| Compound | Space group | System | Method | Remark | Volume [Å³ per atom] | experimental value |
|---|---|---|---|---|---|---|
| D022 hafnium trialuminide | - | - | r2SCAN | - | 17.0 | - |
| zinc-blende CdS | F-43m | +3% biaxial strain in the (111) plane | Stillinger-Weber (force field) | - | 26.0 | unstrained CdS (F-43m): volume = 24.81 Å³/atom (diffraction) |
| ordered RuGe₀.₅Si₀.₅ | P2₁, No. 4 | at a pressure of 3 GPa | PBEsol | - | 13.3 | - |
| GaInSc₂Se₆ | R3, No. 146 | - | PBEsol | - | 23.7 | - |
| CaF₂Na₂O | P4/mmm, No. 123 | ε_biax = +1% in the (001) plane | PET-OMat-S+D3(BJ) (machine-learned potential) | - | 16.8 | - |
| B2 RuZr | Pm3̄m, No. 221 | - | r2SCAN | - | 17.3 | volume = 17.21 Å³/atom (diffraction) |
| Bi₂CuNi₃ | P6̄m2, No. 187 | - | LDA | - | 15.2 | - |
| Ca₂LaO₆Ta | Pmm2, No. 25 | - | SevenNet-0 (machine-learned potential) | - | 17.6 | - |
| GaP | R-3m | - | PET-OMAD-S (machine-learned potential) | - | 20.1 | GaP (F-43m): volume = 20.24 Å³/atom (diffraction) |
| C₂TaW₃ | P6₃/mmc, No. 194 | - | PET-OMat-S (machine-learned potential) | - | 13.0 | - |
| B₃Ga₂N₆Sc | Cm, No. 8 | - | PET-MAD-S 1.6 (machine-learned potential) | - | 9.0 | - |
| cristobalite-type boron phosphate | - | [100] axis strained uniaxially by +0.5% | PBE | - | 11.1 | unstrained BPO4 (I-4): volume = 10.38 Å³/atom (diffraction) |
| Ge₃SeTe₂ | C2/m, No. 12 | at a pressure of 4 GPa | PBEsol | - | 22.8 | - |
| Au₄Cl₃N₃ | C2, No. 5 | - | PBE | - | 19.6 | - |
| cubic calcium titanium oxide | - | at a pressure of 8 GPa | LDA | - | 10.7 | CaTiO3 (Pnma) at ambient pressure: volume = 11.18 Å³/atom (diffraction) |
| Li₂NbO₆Ta | R3, No. 146 | - | PBE | - | 10.8 | - |
| C₂MoSi | P4̄m2, No. 115 | ε_biax = +1% in the (001) plane | PBE | - | 12.0 | - |
| Cd₄SSe₂Te | Pm, No. 6 | - | Stillinger-Weber (force field) | - | 28.4 | - |
| BaPS₃ | P2₁/c, No. 14 | - | MACE-MPA-0 (machine-learned potential) | - | 27.1 | volume = 25.44 Å³/atom (diffraction) |
| ReS₄V | P3̄m1, No. 164 | - | PBE+D3(BJ) | - | 16.4 | - |
| ordered Zr₀.₂₅Ti₀.₇₅O₂ | P4̄m2, No. 115 | [001] axis strained uniaxially by -3% | PBE | - | 12.2 | - |
| trigonal tellurium | P3₂21, No. 154 | - | LDA | - | 32.1 | volume = 34.00 Å³/atom (diffraction) |
| PtSi₂Zr | Pmn2₁, No. 31 | ε_biax = -2.4% in the (010) plane | PBE | - | 15.6 | - |
| cubic perovskite BTO | - | [110] axis strained uniaxially by -1.6% | PBE | - | 13.0 | unstrained BaTiO3 (Pm-3m): volume = 12.87 Å³/atom (diffraction) |
| CrN₄Ru₂W | P3m1, No. 156 | - | SevenNet-l3i5 (machine-learned potential) | not the ground state | 10.5 | - |
| WMoS4 | P-6m2 | -1.5% biaxial strain in the (0001) plane | GFN1-xTB (tight binding) | doubtful: it relaxed to a cell whose proportions differ from the given one's by over 8% | 16.9 | - |
| ordered Mg₀.₂₅Zn₀.₇₅O | Pmm2, No. 25 | at a pressure of 20 GPa | PBEsol+U | - | 10.6 | - |
| Se₄SnTi | I4̄m2, No. 119 | - | MACE-MPA-0 (machine-learned potential) | - | 29.1 | - |
| bcc tungsten | - | - | CHGNet 0.3.0 (machine-learned potential) | - | 16.2 | volume = 15.85 Å³/atom (diffraction) |
| Hf4ZrNbN6 | P3m1 | - | PBE | - | 11.6 | - |
| AlN₄Ti₃ | R3̄m, No. 166 | - | PBEsol | - | 9.1 | - |
| ordered CdSe₀.₅Te₀.₅ | P4̄m2, No. 115 | - | PBE | - | 33.0 | - |